Simulation summary

HSE06 run on AgCu2PS4 (#31), Hf_{Cu} defect, doped with 25% hafnium finished: computed largest eigenvalue gap in the neighborhood of the Fermi level = 1.392 eV, computed energy gap between occupied and unoccupied states = 0.000 eV
TM run on Te2As2S, sheet (remark: doubtful: the k-points may have missed a band edge, or a crossing of bands) finished: computed largest eigenvalue gap in the neighborhood of the Fermi level = 0.279 eV, computed energy gap between occupied and unoccupied states = 0.279 eV
optB88-vdW run on zinc germanium nitride (ZnGeN2) (#160), V_{Ge}^× defect, 28-atom host supercell (remark: doubtful: the moment doesn't fit the electron count, so bands are partly filled on this k-mesh) finished: computed largest eigenvalue gap in the neighborhood of the Fermi level = 0.466 eV, computed energy gap between occupied and unoccupied states = 0.000 eV [measured: undoped ZnGeN2 (Pna21): band gap = 3.2 eV]
PBEsol run on CsSiTe3 (Cc) finished: computed largest eigenvalue gap in the neighborhood of the Fermi level = 1.079 eV, computed energy gap between occupied and unoccupied states = 1.079 eV
HSE06 run on LiLa2RuO6 (#14), La_{Ru}^× defect, 40-atom host supercell (remark: not the ground state) finished: computed largest eigenvalue gap in the neighborhood of the Fermi level = 1.544 eV, computed energy gap between occupied and unoccupied states = 0.220 eV, net spin magnetic moment per cell = 7 μB, largest single-site spin moment (m_max) = 1.771 μB
r2SCAN run on SrYBS4 (#11), Be_{B} defect, site fraction 1/4 finished: computed largest eigenvalue gap in the neighborhood of the Fermi level = 1.938 eV, computed energy gap between occupied and unoccupied states = 0.000 eV
DD-r²SCANH run on cation-ordered rocksalt lithium orthoniobate, Mn_{Li} defect, site fraction 1/12 (remark: doubtful) finished: computed largest eigenvalue gap in the neighborhood of the Fermi level = 2.579 eV
LDA run on Y2C3N6 (#12), Cl_{N} defect (site 3 of 3), doped with 8.33% chlorine finished: computed largest eigenvalue gap in the neighborhood of the Fermi level = 3.023 eV, computed energy gap between occupied and unoccupied states = 3.023 eV
HSE06 run on K3NaMo2O8 (P-3m1), neutral F interstitial, 42-atom cell finished: computed largest eigenvalue gap in the neighborhood of the Fermi level = 3.003 eV, computed energy gap between occupied and unoccupied states = 3.003 eV, net spin magnetic moment per cell = 1 μB, largest single-site spin moment (m_max) = 0.717 μB
HSE06 run on BeCdZn2S4 (Cm), N substituting for S (site 2 of 8), 12.5% N finished: computed largest eigenvalue gap in the neighborhood of the Fermi level = 2.573 eV, computed energy gap between occupied and unoccupied states = 0.000 eV
HSE06 run on CaMn2Bi2 (P-3m1), Fe substituting for Mn, 1 in 12 (remark: doubtful: the moment doesn't fit the electron count, so bands are partly filled on this k-mesh) finished: computed largest eigenvalue gap in the neighborhood of the Fermi level = 0.686 eV, computed energy gap between occupied and unoccupied states = 0.000 eV, net spin magnetic moment per cell = 2 μB, largest single-site spin moment (m_max) = 4.436 μB
LDA run on MgCdZnSe3 (Cm), neutral Se-on-Mg antisite, 36-atom cell finished: computed largest eigenvalue gap in the neighborhood of the Fermi level = 0.815 eV, computed energy gap between occupied and unoccupied states = 0.815 eV
PBEsol+SOC run on β-magnesium molybdate (#12), Ti_{Mg} defect (site 2 of 2), site fraction 1/4 finished: computed largest eigenvalue gap in the neighborhood of the Fermi level = 2.881 eV, computed energy gap between occupied and unoccupied states = 0.000 eV [measured: undoped MgMoO4 (C2/m): band gap = 4.97 eV (single crystal, optical absorption edge)]
HSE06 run on trigonal selenium, Ge_{Se} defect, doped with 3.7% germanium finished: computed largest eigenvalue gap in the neighborhood of the Fermi level = 0.519 eV, computed energy gap between occupied and unoccupied states = 0.053 eV [measured: undoped Se (hexagonal, P3121): band gap = 1.77 eV]
HSE06 run on Cd3S2Te (#8), Mn_{Cd} defect (next to 3 S and 1 Te), site fraction 1/15 finished: computed largest eigenvalue gap in the neighborhood of the Fermi level = 1.418 eV, computed energy gap between occupied and unoccupied states = 1.418 eV, net spin magnetic moment per cell = 5 μB, largest single-site spin moment (m_max) = 4.478 μB
GW (G₀W₀@r²SCAN) run on Zn4SSe3 (#156) finished: computed largest eigenvalue gap in the neighborhood of the Fermi level = 2.683 eV, computed energy gap between occupied and unoccupied states = 2.683 eV